When chalcopyrite AgGaSe2 (using the r²SCAN-relaxed structure) is calculated with an optimally tuned hybrid with spin-orbit coupling, the theoretical direct gap Eg^dir is 1.67 eV. When AgGaSe2 (I-42d) is measured, the band gap is 1.8 eV (chalcopyrite, 298 K, direct).
We ran HSEsol on EuPO4 [P21/c] and found that its theoretical direct gap Eg^dir is 3.09 eV.
When Y-211 (BaY2CuO5) is calculated with r2SCAN0, the theoretical direct gap Eg^dir is 5.29 eV.
We ran evGW0 on orthorhombic TlPbI3 [Cmcm] (cell and ions relaxed in r2SCAN+rVV10) and found that its theoretical direct gap Eg^dir is 3.49 eV. In the lab, it shows a band gap of 2.3 eV.
We ran HISS on Cu2CdSiS4 [Pmn21] (on the r2SCAN structure) and found that its theoretical direct gap Eg^dir is 2.90 eV. Experiment gives Cu2CdSiS4 (Pmn21) a band gap of 2.45 eV (orthorhombic).
We ran r2SCANh on CsYHgSe3 [Cmcm] and found that its theoretical direct gap Eg^dir is 2.42 eV. Experiment gives it an optical gap of 2.54 eV (orthorhombic, single crystal, (001) face).
We ran r2SCAN0 on rock-salt SrSe [Fm-3m] and found that its theoretical direct gap Eg^dir is 4.69 eV. Measurements on it find a smallest direct gap of 4.47 eV (NaCl type, single crystal, 2 K, direct gap at X point).
We ran r2SCANh on tetragonal KAg2SbS4 [I-42m] and found that its theoretical direct gap Eg^dir is 2.28 eV.
When trigonal Pd3P2S8 [P-3m1] (cell and ions relaxed in r2SCAN+rVV10) is calculated with TASK, the theoretical direct gap Eg^dir is 2.08 eV.
We ran DD-r2SCANH with spin-orbit coupling on Ba2ZnWO6 [Fm-3m] (on the r2SCAN structure) and found that its theoretical direct gap Eg^dir is 5.30 eV.
We ran r2SCANh on tetragonal LaCuOTe [P4/nmm] (using the r²SCAN-relaxed structure) and found that its theoretical direct gap Eg^dir is 2.15 eV. Experiment gives it a band gap of 2.3 eV (ZrCuSiAs type).
When orthorhombic LiGaSe2 (using the r²SCAN-relaxed structure) is calculated with G0W0 from r2SCAN, the theoretical direct gap Eg^dir is 3.78 eV. In experiments on it, the band gap is 3.13 eV (295 K, optical transmittance).
We ran HSE06+D3 on thenardite (Na2SO4) [Fddd] and found that its theoretical direct gap Eg^dir is 7.32 eV.
We ran optB88-vdW on orthorhombic Na2ZnSn2S6 [Fdd2] and found that its theoretical direct gap Eg^dir is 1.59 eV. In experiments on Na2ZnSn2S6 (Fdd2), the band gap is 2.71 eV (orthorhombic).
When GdFeO3-type BaZrS3 (cell and ions relaxed in r2SCAN+rVV10) is calculated with QSGW, the theoretical direct gap Eg^dir is 2.35 eV. Experiment gives it a band gap of 1.94 eV (powder).
We ran HSE06, corrected for spin-orbit coupling on MoSi2-type OsAl2 and found that its theoretical direct gap Eg^dir is 2.07 eV.
We ran G0W0 from PBE on α-NaSbS2 (using the r²SCAN-relaxed structure) and found that its theoretical direct gap Eg^dir is 1.82 eV. As measured, NaSbS2 (alloy, Fm-3m) has a smallest direct gap of 2.0 eV (film, optical absorption).
We ran r2SCAN0 on monoclinic MoF5 [C2/m] and found that its theoretical direct gap Eg^dir is 3.69 eV.
When Sr3Cu2Sc2O5S2 [I4/mmm] (on the r2SCAN structure) is calculated with mBJ, the theoretical direct gap Eg^dir is 2.73 eV. As measured, Sr3Cu2Sc2O5S2 (I4/mmm) has a band gap of 3.11 eV (powder, diffuse reflectance).
We ran HSE06 with spin-orbit coupling on Tl3AsS4 [Pnma] (on the r2SCAN+rVV10 structure) and found that its theoretical direct gap Eg^dir is 2.12 eV. Experiment gives it a band gap of 1.8 eV.
When ilmenite-type MgSiO3 is calculated with r2SCAN+D4, the theoretical direct gap Eg^dir is 7.30 eV. Measurements on MgSiO3 (enstatite, Pbca) find a band gap of 8.8 eV (300 K, normal-incidence specular reflectance).
When ZnMn2O4 [I41/amd] is calculated with hybrid DFT (HSE06), the theoretical direct gap Eg^dir is 3.18 eV. Measurements on ZnMn2O4 (I41/amd) find a band gap of 1.7 eV (spinel, p-type).
We ran optB88-vdW on tetragonal PbTiO3 [P4mm] and found that its theoretical direct gap Eg^dir is 2.66 eV.
When wulfenite (PbMoO4) [I41/a] (using the r²SCAN-relaxed structure) is calculated with an optimally tuned hybrid with spin-orbit coupling, the theoretical direct gap Eg^dir is 4.10 eV.
When tetragonal Bi2O2Se [I4/mmm] (using the r²SCAN-relaxed structure) is calculated with G0W0 from r2SCAN, the theoretical direct gap Eg^dir is 2.12 eV.
When CdSiP2 chalcopyrite (using the r²SCAN-relaxed structure) is calculated with hybrid DFT (HSE06), the theoretical direct gap Eg^dir is 2.00 eV. As measured, it has a smallest direct gap of 2.71 eV (chalcopyrite, 90 K, thermoreflectance).
We ran hybrid DFT (HSE06) on monteponite (CdO) and found that its theoretical direct gap Eg^dir is 2.26 eV. Experimentally, CdO (Fm-3m) has a smallest direct gap of 2.29 eV (polycrystal, optical, degenerate n-type, annealed at 1000 C, Burstein shifted, photocurrent spectroscopy).
We ran an optimally tuned hybrid with spin-orbit coupling on orthorhombic K2AgVS4 [Fddd] (cell and ions relaxed in r2SCAN+rVV10) and found that its theoretical direct gap Eg^dir is 2.94 eV.
We ran PBE+D3 on monoclinic ZnAs2 [P21/c] and found that its theoretical direct gap Eg^dir is 0.29 eV. In experiments on it, the band gap is 0.92 eV.
When orthorhombic SmBiW2O9 [Pnma] is calculated with HSE06, corrected for spin-orbit coupling (remark: 4f levels left out), the theoretical direct gap Eg^dir is 4.28 eV.
When monoclinic K4Ge(P2S6)2 [C2/c] is calculated with PBE0, the theoretical direct gap Eg^dir is 4.15 eV.
We ran r2SCAN0 on triclinic NbI5 [P-1] (cell and ions relaxed in r2SCAN+rVV10) and found that its theoretical direct gap Eg^dir is 2.21 eV.